Computed values

Crystal	Space group	System	lab value	Theory	Remark	Result
Ca$_3$SiO	R$\bar{3}$m	-	Ca3SiO (Pnma): volume 20.98 Å³/atom (diffraction)	DFT-HSE06	-	atomic volume 21.1 Å^3/atom
tetragonal CrB	-	-	CrB (Cmcm): volume 8.55 Å³/atom (diffraction)	DFT-r2SCAN	-	atomic volume 8.2 Å^3/atom
CuMnP$_2$S$_6$	C2	-	-	r2SCAN+rVV10	-	largest atomic magnetic moment 4.17 μB; spontaneous magnetization 0.00 T; FM stabilisation energy against the most favourable competing order -12 meV per magnetic atom
KInTe$_2$ (potassium indium telluride)	I$\bar{4}$m2	-	-	r2SCAN+rVV10	-	ρ$_{calc}$ 4.74 g/cm3; ΔE vs. competing phases 63 meV per atom; E$_{coh}$ 2.96 eV per atom
Cs$_2$Mo$_3$O$_{10}$ (cesium molybdenum oxide)	C2/c	-	-	DFT-r2SCAN	-	ρ$_{calc}$ 4.05 g/cm3; ΔE vs. competing phases -8 meV per atom; E$_{coh}$ 5.33 eV per atom
Sn3OS2	Cmcm	-	-	r2SCAN+rVV10	or more	effective hole mass m$_h$* along the direction of largest mass 50 m₀
SbS$_2$	C2/m	-	-	r2SCAN+rVV10	-	E$_f$ -0.24 eV per atom
Ga6S7	P3m1	-	-	DFT-HSE06	-	E$_f$ -0.74 eV per atom
Sr$_2$Pd$_2$SiP	P$\bar{6}$m2	wavelength: 633, thickness: 10	-	DFT-r2SCAN	-	smallest principal plasma frequency ħω_p 0.44 eV; energy width ΔE of the transparent range above the lowest plasmon resonance 0.00 eV; reflectance at 633 nm 59 %; plasmonic quality factor −ε$_1$/ε$_2$ at 633 nm 0.62; lightness L* 80; redness (a*) 0.00
Rb$_2$Li$_4$Zn$_2$Te$_7$ (rubidium lithium zinc telluride)	C2/m	-	-	r2SCAN+rVV10	-	atomic volume 30.0 Å^3/atom
Li2CoRhO4	R-3m	no spin	-	r2SCAN+rVV10	-	ρ$_{calc}$ 5.76 g/cm3; E$_{coh}$ 4.76 eV per atom
SrBi2Te4	R-3m	-	-	DFT-r2SCAN	-	ρ$_{calc}$ 6.52 g/cm3; ΔE vs. competing phases 38 meV per atom; E$_{coh}$ 2.94 eV per atom
KNa$_2$BN$_2$	I4/mmm	-	-	r2SCAN, of the electrons alone, at long wavelengths	-	optical index n 1.735; optical anisotropy Δn 0.137
romarchite (SnO)	-	-	-	DFT-r2SCAN	-	total magnetic moment per atom 0.00 μB/atom
tetrarooseveltite (BiAsO$_4$)	-	-	-	DFT-r2SCAN	-	effective hole mass m$_h$* along the direction of largest mass 1.49 m₀; energy separation between the highest and second-highest valence bands at the VBM k-point 0.52 eV; minimum interband spacing to the next-higher band over near-edge electron states 1.01 eV; closest approach in energy of the top valence band to the next lower band around the VBM 0.26 eV
LaNi2B2C	I4/mmm	-	-	phonons alone in r2SCAN, at 300 K	-	electron mean free path λ at 300 K (r2SCAN) 8.2 nm